Computed values

We ran GGA-PBEsol on L21 MnCo2Al and found that its ΔEf is -0.36 eV atom⁻¹. Experiment gives MnCo2Al (alloy, Pm-3m) a formation enthalpy of -110.4 kJ/mol (298 K, high-temperature direct synthesis calorimetry).
When Cu2ScAlO4 in R-3m, no. 166 (SL with (m, n) = (1, 1)) is calculated with DFT-LDA, the ΔEf is -2.45 eV atom⁻¹.
When Pt2SnGeO2 in Pc, no. 7 (SL with (m, n) = (1, 1)) is calculated with r²SCAN, the ΔEf is -0.82 eV atom⁻¹.
We ran GGA-PBEsol on Ag5Sn in Cmmm, no. 65 and found that its ΔEf is -0.02 eV atom⁻¹.
We ran GGA-PBEsol on W2Pd4CdAu in R-3m, no. 166 (SL with (m, n) = (1, 1)) and found that its ΔEf is -0.05 eV atom⁻¹.
When Cu2AuGaSe2S2 in Fmm2, no. 42 (SL with (m, n) = (1, 1)) is calculated with r²SCAN, the ΔEf is -0.35 eV atom⁻¹.
We ran BEEF-vdW on Ni2Al3 in I4/mmm, no. 139 and found that its ΔEf is -0.52 eV atom⁻¹. Experiment gives Ni2Al3 (P-3m1) a formation enthalpy of -67.5 kcal/mol (298 K).
When Nb2Co in I4/mcm is calculated with PET-OMat-S (machine-learned potential), the ΔEf is -0.15 eV atom⁻¹.
We ran mBEEF on HfZrFe7 in Cm, no. 8 (SL with (m, n) = (1, 1)) (remark: doubtful: it includes the strain energy of another functional's geometry) and found that its ΔEf is -0.16 eV atom⁻¹.
When SrSbO2Br in P2_1/m, no. 11 is calculated with MACE-MPA-0 (machine-learned potential), the ΔEf is -2.15 eV atom⁻¹.
We ran MS0 on In2SeSH2 in P1, no. 1 (SL with (m, n) = (1, 1)) (remark: doubtful: it includes the strain energy of another functional's geometry) and found that its ΔEf is -0.37 eV atom⁻¹.
When Cs2Tl2NiPdSe4 in Pmn2_1, no. 31 (SL with (m, n) = (2, 2)) is calculated with r²SCAN+rVV10, the ΔEf is -0.69 eV atom⁻¹.